Calculated properties

ordered LaAs0.5Sb0.5 [Fd-3m]; PET-OMAD-S (machine-learned potential); shear modulus (Hill average): 33.24 GPa; Young's modulus (Hill average): 86.13 GPa; highest zone-centre vibration of the computed cell: 174.9 cm⁻¹; energy relative to the R-3m order: -0.077 meV/atom; Poisson's ratio (Hill average): 0.295; longitudinal speed of sound in a polycrystal: 4.274 km/s
NiSr2I [P21/m]; PET-OMat-S (machine-learned potential); shear modulus (Hill average): 11.70 GPa; Young's modulus (Hill average): 29.04 GPa; Poisson's ratio (Hill average): 0.242; longitudinal speed of sound in a polycrystal: 2.784 km/s; transverse speed of sound in a polycrystal: 1.625 km/s; elastic Debye temperature: 165.9 K
Ag2CaCl4 [C2/m]; PET-OMAD-S (machine-learned potential); shear modulus (Hill average): 7.56 GPa; Young's modulus (Hill average): 20.52 GPa; Poisson's ratio (Hill average): 0.357; longitudinal speed of sound in a polycrystal: 3.000 km/s; transverse speed of sound in a polycrystal: 1.416 km/s; elastic Debye temperature: 162.2 K
CaSc2Zn6 [P6/mmm]; MACE-MPA-0 (machine-learned potential); shear modulus (Hill average): 36.56 GPa; Young's modulus (Hill average): 90.77 GPa; elastic constant C11: 126.0 GPa; elastic constant C12: 37.78 GPa; elastic constant C13: 33.60 GPa; elastic constant C33: 78.56 GPa
Ag6In2SnSb [P-6m2]; SevenNet-0 (machine-learned potential); shear modulus (Hill average): 4.77 GPa; Young's modulus (Hill average): 13.97 GPa; elastic constant C11: 78.96 GPa; elastic constant C12: 77.00 GPa; elastic constant C13: 43.72 GPa; elastic constant C33: 96.11 GPa
HfCaSiGeO7 [P1]; MACE-MPA-0+D3(BJ) (machine-learned potential); shear modulus (Hill average): 59.93 GPa; Young's modulus (Hill average): 156.6 GPa; Poisson's ratio (Hill average): 0.306; longitudinal speed of sound in a polycrystal: 6.543 km/s; transverse speed of sound in a polycrystal: 3.456 km/s; elastic Debye temperature: 489.5 K
Co7Zr [P-6m2]; MACE-MPA-0 (machine-learned potential); shear modulus (Hill average): 55.28 GPa; Young's modulus (Hill average): 150.8 GPa; elastic constant C11: 257.3 GPa; elastic constant C12: 168.8 GPa; elastic constant C13: 121.7 GPa; elastic constant C33: 330.3 GPa
CO2-III [Cmce]; r2SCAN+D3(BJ); shear modulus (Hill average): 4.97 GPa; Young's modulus (Hill average): 12.72 GPa; energy relative to the Pnma structure: -3.98 meV/atom; Poisson's ratio (Hill average): 0.281 [experiment: CO2 (Pa-3): Poisson's ratio = 0.26 (80 K); CO2 (solid, Pa-3): Young's modulus = 13.12 GPa (80 K)]